At the DFT (LDA) level, Cu3CS4 (I-42m) ([001] axis strained uniaxially by +0.5%) (remark: doubtful: the average over energy may be far from the value at the Fermi level itself, and can even change the other way) shows a density of states within about 0.2 eV of the Fermi energy of 0.631 states/eV per atom.
According to DFT-HSE06, Sn2Mn3 (Pnma) (ε_biax = -2.25% in the (001) plane, all other strains zero) (remark: doubtful) has an E_strain of 8.543 meV per atom and an average in-plane stress (tensile positive) of -3.069 GPa.
At the DFT (LDA) level, C11H12FIN4O3 (P1) shows a reciprocal of the direction-averaged inverse hole effective mass of 2.403 m₀.
At the DFT-HSE06 level, NbV7B8 (C2) (+3% biaxial strain in the (001) plane, other dimensions held) shows a density of states within about 0.4 eV of the Fermi energy of 0.290 states/eV per atom.
According to DFT-PBEsol, Ni2Pd9Se (P4/mmm) has a formation energy from the elements of 0.0 eV per atom.
At the DFT-PBEsol level, PbIrF6 (R-3) shows a density of states within about 0.2 eV of the Fermi energy of 0.865 states/eV per atom, a spin polarisation of the electronic states near the Fermi level of -92.10 % and a largest local spin magnetic moment μ_spin of 0.677 Bohr magnetons.
According to MS2, ZnGa6Al (P4/mmm) (at 10 GPa) has a calculated energy gap of 0.0 eV.
At the DFT-PBEsol level, MnScGe (Pnma) shows an a of 6.653 Å, a b lattice parameter of 3.737 Å, a c of 7.666 Å, a crystallographic density D_x of 6.012 g cm⁻³ and an average nearest-neighbor distance ⟨d_NN⟩ of 2.558 Å.
At the PET-OMat-S (machine-learned potential) level, NbTaV2C4 (C2/m) shows a K_0 of 281 GPa.
At the DFT-PBEsol level, NiRbCsC2 (P-6m2) shows an arithmetic mean of the Voigt and Reuss shear moduli of 14.48 GPa, a VRH Young's modulus of 38.20 GPa and a ν_H of 0.319.
Experimentally, Cs2UO2Cl4 (C2/m) has a = 11.788, b = 7.641, c = 5.769 Å (single crystal, 20 K, single-crystal X-ray diffraction, on the paper's own axes). According to DFT-PBEsol, Cs2UO2Cl4 (C2/m) has a crystallographic density D_x of 4.366 g cm⁻³, an average nearest-neighbor distance ⟨d_NN⟩ of 2.493 Å, an a of 11.87 Å, a b lattice parameter of 7.606 Å, a c of 5.814 Å and a cell angle beta (conventional cell) of 101.0 degrees.
At the DFT-HSE06 level, Zr4Mo4SiGe3 (Pm) shows a calculated energy gap of 0.0 eV.